First-principles data

gallium phosphide (space group R3̄m) by GFN1-xTB (tight binding) → transverse speed of sound in a polycrystal 3.073 km/s, elastic Debye temperature 354.9 K [lab value: GaP (F-43m): transverse speed of sound 3.75 km/s; GaP (zincblende, F-43m): Debye temperature 450 K]
rhombohedral germanium selenide by RPBE (remark: doubtful: it relaxed to a cell whose proportions differ from the given one's by over 8%; without LO-TO splitting) → highest zone-center phonon 177 cm-1 [lab value: GeSe (gamma, hexagonal layered, P63mc): highest zone-centre phonon 269 cm⁻¹ (Raman spectroscopy)]
Na₃AgFeO₃ (space group Cc) by PBE+U → formation energy -1.31 eV/atom
Ba₄Ti₃O₁₀ (space group Cmce) by DFT-PBEsol → lattice constant a 5.646 Å, lattice constant b 5.651 Å, lattice constant c 29.14 Å, density 6.092 g/cm³, mean distance to the nearest neighbour 2.135 Å, shortest distance from Ba to its first shell of neighbours 2.723 Å
ordered Mg₀.₅Zn₀.₅O (space group P4/mmm), +1% biaxial strain in the (001) plane by DFT-r2SCAN → volume 9.7 Å³/atom
TaNb4C5 (space group R-3m) by DFT-PBE → lattice constant a 3.169 Å, lattice constant c 38.83 Å, density 9.038 g/cm³, mean distance to the nearest neighbour 2.237 Å, shortest distance from C to its first shell of neighbours 2.232 Å, longest distance from C to its first shell of neighbours 2.252 Å
YInN₂ (space group P4/mmm) by PET-MAD-S 1.6 (machine-learned potential) (remark: without LO-TO splitting) → highest zone-center phonon 462 cm-1
tantalum phosphide (space group P6₃/mmc), at 2.5 GPa by DFT-PBEsol → density of states within about 0.2 eV of the Fermi level 0.333 states/eV per atom, mean Fermi velocity 3.879 10⁵ m/s